1. Rb2K3LiO2Te [Pmm2, orthorhombic]: r2SCAN electron effective mass m* 0.44 m_e
2. FeB [Pnma, orthorhombic], lattice parameters set to VB values: HSE06 density of electronic states g(E) within roughly 0.2 eV on either side of the Fermi level 0.193 states/eV per atom, spin polarisation near the Fermi level -30.65 %, maximum spin magnetic moment on a single atom 3.067 Bohr magnetons; vs experiment: unstrained FeB (Pnma): ordered moment = 1.1 μB (for Fe, 4 K, magnetisation)
3. CuSi2 [P4/mmm, tetragonal]: PET-OMat-S (machine-learned potential) formation energy per atom 0.25 eV/atom
4. MgHgTh2N4 [Pmm2]: PBEsol (remark: without LO-TO splitting) top zone-centre optical mode 548 1/cm